First-principles data

Formula, Space group, Case, lab value, Method, Remark, Result
ordered Cd0.5Hg0.5S0.5Te0.5, P3m1, -, -, DFT-PBE, -, calculated band gap 0.00 eV
AlN, -, -, static permittivity 8.5 (hexagonal), r²SCAN+D3(BJ), -, static permittivity 8.1
ordered Hf0.75Zr0.25SSe, P3m1, +1.6% (0001) biaxial strain, -, PBE+D3(BJ), -, mean electron mass 0.58 m_e
Pb2BiTaO6, P4/mmm, -, -, LAK, -, density of states within about 0.2 eV of the Fermi level 0.146 states/eV per atom
TiWO5, Amm2, -1.5% (010) biaxial strain, -, MACE-MPA-0 (machine-learned potential), doubtful, "energy relative to the unstrained cell 8.020 meV/atom; mean in-plane stress, positive in tension -6.470 GPa"
ordered In0.75Al0.25As, Cm, +0.75% [001]/[010] shear strain, -, CHGNet 0.3.0 (machine-learned potential), -, energy relative to the unstrained cell 0.031 meV/atom; shear stress 0.020 GPa
anatase HfO2, I41/amd, -, -, DFT (LDA), doubtful: it includes the strain energy of another functional's geometry, energy relative to the Pca21 structure 70.88 meV/atom
Li2BiNbO6, Amm2, -, -, DFT-HSE06, -, calculated band gap 1.76 eV
TaSi3C4, P3m1, -, -, GFN1-xTB (tight binding), -, density of states within about 0.2 eV of the Fermi level 0.389 states/eV per atom
GdScO3, Pnma, "+3% [100] uniaxial strain, lateral dimensions fixed", -, rigid-ion Morse (force field), -, "energy relative to the unstrained cell 10.35 meV/atom; uniaxial stress, positive in tension 8.423 GPa"
ZrMo2N3, P6322, -, -, DFT-r2SCAN, -, density of states within about 0.4 eV of the Fermi level 0.394 states/eV per atom
orthorhombic NbPO5, Pnma, -2% uniaxial strain along [100], "NbPO5 (Pnma): a = 11.304, b = 5.316, c = 6.64 Å (diffraction, on the paper's own axes)", DFT-PBEsol, -, lattice constant a 11.11 Å; lattice constant b 5.398 Å; lattice constant c 6.789 Å; density 3.325 g/cm³; mean distance to the nearest neighbour 1.633 Å; shortest distance from P to its first shell of neighbours 1.525 Å
TaW2, Fmmm, +2.4% biaxial strain in the (001) plane, -, r²SCAN+SOC, -, volume 16.9 Å³/atom
WTaAl10, P312, -, -, SevenNet-l3i5 (machine-learned potential), -, elastic constant C44 44.81 GPa
ordered W0.8Mo0.2N, Cm, -, -, revPBE, -, volume 10.4 Å³/atom
Pb3ZnS4, R-3m, -, -, DFT-PBE, -, lattice constant a 4.075 Å; lattice constant c 40.42 Å; density 6.985 g/cm³; mean distance to the nearest neighbour 2.859 Å
cubic BaTiO3, Pm-3m, -, "volume 13.14 Å³/atom (298 K, diffraction)", DFT-PBEsol, -, volume 12.5 Å³/atom
ordered W0.5Mo0.5Te2, -, "2D sheet, in-plane ε_xx = ε_yy = +2.4%", -, HSE03, -, electron affinity 3.83 eV
TiCoSi, Pnma, cell parameters taken from VCoSi, -, rVV10, -, calculated band gap 0.00 eV
HfSnTe4, P-3m1, -, -, LDA (VWN), -, density of states within about 0.2 eV of the Fermi level 0.376 states/eV per atom
YInF6, P4/mmm, +1.5% biaxial strain in the (110) plane, -, DFT-r2SCAN, -, "energy relative to the unstrained cell 3.493 meV/atom; mean in-plane stress, positive in tension 1.899 GPa"
BaPbO3, Imma, -0.5% uniaxial strain along [100], -, DFT-PBE, -, calculated band gap 0.21 eV
CoNiCu, I4mm, "+1% [110] uniaxial strain, lateral dimensions fixed", -, DFT-PBEsol, -, "density of states within about 0.2 eV of the Fermi level 0.877 states/eV per atom; mean Fermi velocity 3.221 10⁵ m/s; spin polarisation near the Fermi level -63.97 %; largest spin moment on one atom 1.679 μB; energy relative to the unstrained cell 0.939 meV/atom; uniaxial stress, positive in tension 2.740 GPa"
Pb2TiRuO6, Pmm2, -, -, DFT-r2SCAN, "doubtful: the k-mesh, or the interpolation on it, may be too coarse", density of states within about 0.2 eV of the Fermi level 0.136 states/eV per atom; spin polarisation near the Fermi level -81.37 %